DFT results

Pt3SSe2Te3, 2D sheet by PBEsol -> computed E_gap 0.00 eV
Mg2MoN2Br (#187) by LDA -> computed E_gap 0.00 eV
Ba2LiInO4 (#123) by PBEsol+D3 -> computed E_gap 1.15 eV
Co2NiCu (Pmm2), -2.4% biaxial strain in the (001) plane by PBE -> computed E_gap 0.00 eV
Sn3Ge3Si6N16 (P1), -2.25% biaxial strain in the (010) plane, other dimensions held by revTPSS -> computed E_gap 3.00 eV
Ba2SnPbO6 (#225), -2% biaxial strain in the (001) plane by PBE+D3(BJ) -> computed E_gap 0.00 eV
MoSeTe (#6) by LDA -> computed E_gap 0.61 eV
Bi5AsSe4Te5 (#156) by LDA -> computed E_gap 0.15 eV
Sc3AlN4 (#123), +2.4% uniaxial strain along [110], other dimensions held by HSEsol -> computed E_gap 1.05 eV
CoRh (#123) by SCAN -> computed E_gap 0.00 eV
Zn2HgSTe2 (#156) by r2SCAN0 -> computed E_gap 1.44 eV
In2Ga3AlN6 (#8), -1.5% biaxial strain in the (100) plane by PBEsol -> computed E_gap 0.59 eV
Mg2CdZnS4 (#6), +0.75% biaxial strain in the (010) plane by HSE06@PBE -> computed E_gap 3.09 eV
Ga5P4As (#160) by LDA -> computed E_gap 1.19 eV [experiment: Ga5P4As (alloy, F-43m): band gap = 2.2 eV (300 K)]
MgZnO2 (#12), -2.4% uniaxial strain along [100] by HSE06@PBE -> computed E_gap 4.11 eV [experiment: MgZnO2 (alloy, P63mc): band gap = 4.5 eV (film)]
GeInSbTe4 (#160) by r²SCAN -> computed E_gap 0.00 eV
HfNbS4, 2D sheet by LDA -> computed E_gap 0.00 eV
Sc2GeSiO7 (#8), on the lattice of In2GeSiO7 by LDA -> computed E_gap 4.09 eV
Sn4GeS5Se5 (#156), -4.5% biaxial strain in the (0001) plane by LDA -> computed E_gap 0.00 eV
La3Pt2 (R-3) by LDA -> computed E_gap 0.00 eV
TlTe (#140), +2% biaxial strain in the (100) plane by r²SCAN -> computed E_gap 0.00 eV
GeSiN2O (#9), +1.5% biaxial strain in the (001) plane by HSE06@PBE -> computed E_gap 5.17 eV
CaCd2ZnO4 (#156) by PW91 -> computed E_gap 0.64 eV
PdO8ICl (R3) by HSE06 -> computed E_gap 0.00 eV
B1 MgS by B3LYP -> computed E_gap 4.24 eV
ZrO2 (#141), on the lattice of TiO2 by HSE06 -> computed E_gap 5.61 eV [experiment: unstrained ZrO2 (P21/c): band gap = 5.5 eV]
Al4PAs3 (#25), +1.5% biaxial strain in the (001) plane by HSE06@PBE -> computed E_gap 1.95 eV
Zn2HfSnO6 (#146), -2% biaxial strain in the (0001) plane by PBEsol -> computed E_gap 2.75 eV
CsH2PO4 (P21), -0.8% biaxial strain in the (001) plane by HSE06 -> computed E_gap 7.20 eV
Fe4N (#215) by revTPSS -> computed E_gap 0.00 eV
Co8Si3Ge (Pm), spins ferromagnetic by LDA -> computed E_gap 0.00 eV
FeCr2Se4 (#12), +3% biaxial strain in the (010) plane, other dimensions held by LDA -> computed E_gap 0.00 eV